Computed values

- O3 Sr1 Zr1 in Cmcm: HSE calculated Eg (direct) 5.12 eV
- Ba3InSe4Cl in I4/mcm: r2SCAN+rVV10 bulk modulus B 39 GPa
- Al7 Ca3 Pt4 (001) in Immm: r²SCAN adsorption energy of the undissociated N2 molecule with the r²SCAN meta-GGA -0.22 eV
- In1 La1 Zn3 in I4mm: r2SCAN+rVV10 surface energy weighted by Wulff facet area fractions 1.202 J/m^2, percentage of total facet area from the dominant form in the equilibrium morphology 41 %, particle flatness (Wulff model) 1.06, equilibrium crystal shape (ECS) elongation 1, sphericity of the Wulff shape 0.95, energy of formation of a 5 nm nanocrystal -0.222 eV/atom
- Ca1 Ge3 La2 Rh4 in P-4m2: r²SCAN formation energy per atom -0.87 eV/atom
- tetragonal spinel MnV2O4 (001) in I4_1/amd: r²SCAN (remark: may be polar) E_surf 1.45 J/m^2
- layered perovskite Sr2RuO4 in I4/mmm: GGA-PBEsol mean atomic volume 13.3 A^3/atom [experiment: volume 13.75 Å³/atom (diffraction)]
- O15 Si2 Zr6 in Cm, neutral O-site vacancy, under oxygen-rich conditions: r²SCAN formation enthalpy 5.98 eV
- Er4 Sb3 Se1 in R-3m: r2SCAN+rVV10 G 47 GPa, Young's modulus of elasticity 116 GPa
- C3 Hf4 O1 (201) in Cmmm, slab: large: r²SCAN C adsorption energy (r2SCAN) 2.78 eV, F adsorption energy (r2SCAN) -2.40 eV, r2SCAN adsorption energy of C relative to that of F 5.18 eV
- In1 Mg1 Y3 in Cmcm: r²SCAN G 31 GPa, Young's modulus of elasticity 77 GPa
- Cd3 Mg2 S4 Te1 in I-4m2: r2SCAN+rVV10 bulk modulus B 57 GPa